r2SCAN+rVV10 predicts that Li5InO4 (space group C2/m) has a ρ$_{calc}$ of 3.93 g/cm^3 and a crystal binding energy relative to isolated atoms of 4.21 eV per atom. r2SCAN gives Ti$_{3}$Cu (space group P4/mmm) a V/N of 15.7 Å³/atom. As measured, Ti3Cu (P4/mmm) has a volume of 15.53 Å³/atom (diffraction). r2SCAN predicts that LiBa4Sb3O12 (space group Im-3m) has a V/N of 14.0 Å³/atom. PBEsol, from the optical spectrum predicts that Zr$_{2}$CSb (space group P6$_{3}$/mmc) (wavelength: 450, thickness: 10) has a Drude plasma frequency of 4.99 eV. r2SCAN, harmonic gives Li2BeO2 (space group P-3m1) a lowest zone-center optical phonon frequency from r2SCAN (imaginary modes shown as negative) of -256 cm^-1, a r2SCAN frequency of the highest-lying Γ phonon before the LO-TO correction of 750 cm^-1, a r2SCAN minimum phonon frequency ω$_{min}$ over cell-doubling modes (< 0 if imaginary) of -341 cm^-1, a frequency of the most unstable phonon mode from r2SCAN (negative, or 0 if all modes are stable) of -341 cm^-1 and a maximum phonon frequency (r2SCAN) of 908 cm^-1. r2SCAN predicts that zircon-type ScAsO$_{4}$ has an electronic contribution to the dielectric constant of 3.84, a min ω$_{opt}$(Γ) of 96 cm^-1 and a highest Γ-point phonon frequency including LO–TO splitting of 951 cm^-1. r2SCAN gives MoGa2 (space group I4/mmm) a V/N of 15.2 Å³/atom. HSE06 predicts that Tl$_{2}$CdThSe$_{4}$ (space group P2/m) has a calculated direct band gap of 1.70 eV. r2SCAN, of the electrons alone, at long wavelengths gives V2O5 (space group P4/n) a refr. index of 2.319 and a Δn of 0.511. As measured, V2O5 (Pmmn) has a refractive index of 2.42. r2SCAN predicts that Ti$_{2}$Cu (space group I4/mmm) has a r2SCAN electron-phonon resistivity at 300 K in the lowest-resistivity direction of 25.90 micro-ohm cm, a r2SCAN electrical resistivity anisotropy ratio (max/min) of 1.13, a phonon-limited resistivity at 77 K from the Ziman formula (r2SCAN) of 4.21 micro-ohm cm, a phonon-limited (1/ρ)(dρ/dT) at T = 300 K from r2SCAN of 0.366 % per K, a Drude relaxation time at 300 K (r2SCAN) of 14.4 fs and a ħω_p (r²SCAN) of 3.55 eV. r2SCAN predicts that Li$_{2}$CeMoN$_{4}$ (space group I$\bar{4}$2m) has a ρ$_{calc}$ of 5.37 g/cm^3 and a crystal binding energy relative to isolated atoms of 4.95 eV per atom. r2SCAN predicts that ThRh2B2C (space group I4/mmm) has a ρ$_{calc}$ of 10.26 g/cm^3, a decomposition energy ΔE$_{d}$ (compound minus competing phases) of -35 meV/atom, a crystal binding energy relative to isolated atoms of 6.88 eV per atom and a DOS(E$_{F}$) of 0.18 per eV per atom.